Simulation summary

AM05 predicts that cubic Fe₂MnGa (Fm3̄m, No. 225) has a mean atomic volume of 11 Å³/atom.
revTPSS gives calcite-type CoCO₃ an enthalpy of formation of -1.1 eV/atom. Measurements on it find a formation enthalpy of -723 kJ/mol.
PBE+D3 gives rock salt NaF (Fm3̄m, No. 225) a bulk elastic modulus of 50 GPa. Measurements on it find a bulk modulus of 46.4 GPa (300 K, Birch equation fit, diamond anvil X-ray diffraction).
r²SCAN predicts that B2 ScCu (Pm3̄m, No. 221) has a mean atomic volume of 17 Å³/atom. Measurements on ScCu (Pm-3m) find a volume of 17.26 Å³/atom (diffraction).
HSEsol gives orthorhombic TiOBr (Pmmn, No. 59) a spin moment at the Ti site of 0.67 μ_B.
GGA-PBE predicts that orthorhombic CsSnI₃ (Pnma, No. 62) (remark: it relaxed far from the starting structure) has an enthalpy of formation of -1.0 eV/atom.
GGA-PBEsol predicts that rock salt CsF (Fm3̄m, No. 225) has a mean atomic volume of 26 Å³/atom. Experiment gives CsF (Fm-3m) a volume of 27.11 Å³/atom (diffraction).
GGA-PBEsol gives half-Heusler NbFeSb a unit cell dimension a of 5.889 angstrom. As measured, it has a = 5.95 Å (half-Heusler).
revPBE predicts that Mn3Si (Fm-3m) has a total magnetic moment per atom of 0.2 μB per atom.
rev-vdW-DF2 predicts that rock salt YbP has a C33 of 181 GPa, a C44 of 25.3 GPa and a C66 of 25.3 GPa. When it is measured, the C44 is 62 GPa (NaCl structure, single crystal, Brillouin scattering).
HSE06+D3, Reuss's bound, as under hydrostatic pressure gives orthorhombic BaV₂O₆·H₂O (P2₁2₁2₁, No. 19) a bulk elastic modulus of 34 GPa.
r2SCAN0 gives orthorhombic Cs₂HgSn₃Se₈ (P2₁2₁2₁, No. 19) a mean atomic volume of 35 Å³/atom. In experiments on it, the volume is 33.20 Å³/atom (293 K, diffraction).
r2SCAN0 gives orthorhombic La₂ZrS₅ (Pnma, No. 62) (on the r2SCAN structure) a theoretical band gap of 2.8 eV.
r²SCAN predicts that zinc blende ZnS (F4̄3m, No. 216) has an ε(0) of 9. Measurements on it find a static permittivity of 8.3 (sphalerite, at 10^12 Hz).
r2SCAN-L gives rock salt BaTe (Fm3̄m, No. 225) a theoretical smallest valence-to-conduction band separation at the same k-point of 2.24 eV.
PBE+D3 predicts that Cr3Si-type Mo₃Si has an enthalpy of formation of -0.4 eV/atom. Experimentally, it has a formation enthalpy of -27.82 kcal/mol, or -0.3016 eV/atom (298 K).
HSE gives Zn2SiO4 (R-3) an enthalpy of formation of -2.2 eV/atom. In the lab, Zn2SiO4 (R-3) shows a formation enthalpy of -1645 kJ/mol (willemite, 298 K).
r2SCAN0 gives rock salt LiCl a C33 of 62.5 GPa, a C44 of 28.3 GPa and a C66 of 28.3 GPa. In experiments on LiCl (Fm-3m), the C44 is 24.6 GPa (NaCl structure, single crystal, 298 K, adiabatic, ultrasonic).
r2SCAN0 predicts that hexagonal close-packed Tc has a Debye temperature (Θ_D) of 471 K. Experimentally, it has a Debye temperature of 411 K (A3).
B3LYP gives cubic spinel ZnGa₂O₄ a mean atomic volume of 11 Å³/atom.
RPBE predicts that orthorhombic CsGdHgSe₃ (Cmcm, No. 63) has a spin moment at the Gd site of 6.89 μ_B.
RPBE gives MgAgAs-type ErPdSb (remark: 4f levels left out) a theoretical band gap of 0.2 eV. Experimentally, it has a band gap of 0.28 eV (polycrystal, Arrhenius slope of high-temperature resistivity).
revTPSS predicts that rock-salt PbSe (Fm-3m) has a bulk elastic modulus of 51 GPa. Experimentally, it has a bulk modulus of 54 GPa (cubic, from elastic constants).
r²SCAN predicts that orthorhombic CsCu₂I₃ (Cmcm, No. 63) has a theoretical band gap of 2.3 eV.